{"compound": "Co3PtPdNi", "space_group": "Pmm2, no. 25", "method": "PET-OMat-S (machine-learned potential)", "atomic volume [Å³/atom]": 12.6}
{"compound": "V2CSi", "space_group": "Pmmn, no. 59", "system": "P = 3 GPa", "method": "PBE", "atomic volume [Å³/atom]": 11.7}
{"compound": "Sm2Fe8Co13B6", "space_group": "Fm-3m, no. 225", "method": "PBE", "atomic volume [Å³/atom]": 10.8}
{"compound": "Cd2SnS3", "space_group": "P-3m1", "method": "PET-OMat-S (machine-learned potential)", "atomic volume [Å³/atom]": 22.2}
{"compound": "AlAs", "space_group": "P63/mmc", "expt.": "AlAs (F-43m): volume 22.67 Å³/atom (diffraction)", "method": "rev-vdW-DF2", "atomic volume [Å³/atom]": 27.2}
{"compound": "Cs2AuAsF6", "space_group": "Fm-3m, no. 225", "method": "PET-MAD-S 1.6 (machine-learned potential)", "atomic volume [Å³/atom]": 18.7}
{"compound": "Li2Sn5", "space_group": "P4/mbm", "expt.": "volume 23.56 Å³/atom (diffraction)", "method": "AM05", "atomic volume [Å³/atom]": 23.3}
{"compound": "cubic perovskite CsCdF3", "space_group": "Pm-3m, no. 221", "system": "(111)-plane biaxial strain: +3%", "method": "PET-OMat-S (machine-learned potential)", "atomic volume [Å³/atom]": 19.6}